Ge4S3SeTe4 in P3m1, No. 156, using the Sn4S3SeTe4 cell parameters by r²SCAN (remark: doubtful: a control may not isolate what it is meant to, or may not be quite as described) → density of states within about 0.4 eV of the Fermi level 0.647 states/eV per atom
Ta2O5 in Cmmm, +1.5% uniaxial strain along [001] by RPBE → volume 14.5 Å³/atom; vs experiment: unstrained Ta2O5 (Pmmm): volume 12.73 Å³/atom (diffraction)
PbTiO4 in Cmmm, No. 65 by LDA → volume 11.9 Å³/atom
Ga2NP in P-4m2, No. 115 by MACE-MPA-0 (machine-learned potential) → shear modulus (Hill average) 35.57 GPa, Young's modulus (Hill average) 92.94 GPa, elastic constant C11 132.7 GPa, elastic constant C12 39.08 GPa, elastic constant C13 64.41 GPa, elastic constant C33 120.2 GPa